DFT results

r²SCAN run on Mn1 Sb1, (11-20) film, around 8 angstroms thick, outermost manganese swapped out for titanium finished: net magnetization = 1.2 μ_B/atom
SCAN run on Te1 Zn1 (F4̄3m, no. 216), (110) face, 8.6 Å thick film finished: ionization potential = 5.4 eV; vs lab value: ionisation energy = 5.76 eV ((110) face)